Simulation summary

Formula; Symmetry; System; measured; Theory; Remark; Result
ordered In0.4Ga0.2Al0.4P; R3m; -; -; PET-MAD-S 1.6 (machine-learned potential); -; volume 22.5 Å³ per atom
ordered Cd0.25Zn0.75O (010) surface; Cm; 8.3 Å film; -; DFT (PBE); -; electron affinity 4.89 eV
GeBiSbTe4; P21/m; sheet, 1 layer; -; rev-vdW-DF2; -; electron affinity 4.34 eV
Fe2PtPd; I4/mmm; -; -; DFT (PBEsol); -; "density of states within about 0.2 eV of the Fermi level 0.637 states/eV per atom; mean Fermi velocity 4.434 10⁵ m/s; spin polarisation near the Fermi level -44.53 %; largest spin moment on one atom 2.872 μB"
Y2O3; R-3c; -; Y2O3 (Ia-3): shear modulus = 65 GPa, Young's modulus = 169 GPa; DFT (PBEsol); -; "shear modulus (Hill average) 64.66 GPa; Young's modulus (Hill average) 169.2 GPa; elastic constant C11 269.8 GPa; elastic constant C12 136.9 GPa; elastic constant C13 94.70 GPa; elastic constant C33 177.3 GPa"
Co5Ni; P2/m; -; -; DFT (LDA); -; "density of states within about 0.2 eV of the Fermi level 1.146 states/eV per atom; spin polarisation near the Fermi level -65.82 %; largest spin moment on one atom 1.616 μB"
ordered Ge0.5Si0.5O2; C222_1; -; -; PBE0@PBE; -; theoretical band gap 6.72 eV
ordered ZrS1.5Se0.5; P3m1; neutral S vacancy (site 1 of 3), 24-atom cell, from the pure elements; -; DFT (r2SCAN); doubtful: it includes the strain energy of another functional's geometry; defect formation energy 1.91 eV
Zr3Ag; P4/mmm; under -1% of biaxial strain in the (001) plane; -; DFT (r2SCAN); -; density of states within about 0.4 eV of the Fermi level 1.209 states/eV per atom
BiGaTa2Se8; P2; 2D form, 1 layer; -; optB88-vdW; -; theoretical band gap 0.42 eV
4H-Ag; -; -; volume = 18.04 Å³/atom (diffraction); SCC-DFTB (tight binding); -; volume 19.3 Å³ per atom
In2GaAs3 (11-20) surface; P3m1; 8.4 Å film; -; DFT (PBEsol); -; electron affinity 4.00 eV
VTiO4 (100) surface; Cmmm; 9.8 Å film; -; DFT (PBE); -; "density of states within about 0.2 eV of the Fermi level 0.332 states/eV per atom; spin polarisation near the Fermi level 97.24 %; largest spin moment on one atom 0.995 μB"
Sn2GeSTe2; P3m1; (11-20) surface, 4.2 Å film; -; DFT (PBEsol); -; surface energy 0.24 J/m²
HfZrCSe; R3m; P-for-Se substitution, under -2.4% of biaxial strain in the (0001) plane, 25% P; -; SCAN; -; density of states within about 0.4 eV of the Fermi level 0.232 states/eV per atom
monoclinic HfO2; P21/c; (010) surface, 10.3 Å film; bulk HfO2 (monoclinic, P21/c): band gap = 5.8 eV; HSE06@PBE; -; theoretical band gap 3.28 eV